DFT results

N12 gives indium substituting for gallium in Y$_{4}$PdAg$_{2}$Ga (space group R$\bar{3}$m) (on 1 of 4 sublattice sites) a density of states within about 0.4 eV of the Fermi level of 0.708 states/eV per atom.
HSE gives a (100) slab of FeCoPt (space group I4mm) (6.7 Å thick film) a work function of 4.25 eV.
HSE predicts that Pb substituting for Si (site 1 of 8) in GeSi8C (space group R3m) (1 in 32) has a substitution energy of 1.99 eV.
PET-OMat-S+D3(BJ) (machine-learned potential) predicts that USb$_{2}$O$_{6}$ (space group C2/m) has a volume of 14.8 Å³/atom. Experimentally, it has a volume of 14.96 Å³/atom (diffraction).
GGA-PBEsol predicts that vanadium substituting for tin in MgGa$_{2}$SnN$_{4}$ (space group I$\bar{4}$2m) (on 1 of 4 sublattice sites) (remark: doubtful: the moment doesn't fit the electron count, so bands are partly filled on this k-mesh) has a net spin moment of the cell of 0.900 μB and a largest spin moment on one atom of 0.770 μB.
r²SCAN predicts that gallium substituting for tin (site 2 of 4) in Sn$_{4}$Si$_{3}$Ge$_{5}$ (space group Cm) (Ga doping level: 25%) has a lattice constant a of 21.43 Å, a lattice constant b of 4.073 Å, a lattice constant c of 6.833 Å, a mean distance from the doped site to its 4 nearest neighbours of 2.531 Å and a change in volume per atom of -3.899 %.
HSE gives a (110) slab of BaSrCdPBi (space group Cmc2$_{1}$) (13.3 Å thick film) a calculated band gap of 0.95 eV.
LDA predicts that the (110) surface of RuCoNi (space group I4mm) (10.8 Å film) has a work function of 4.90 eV.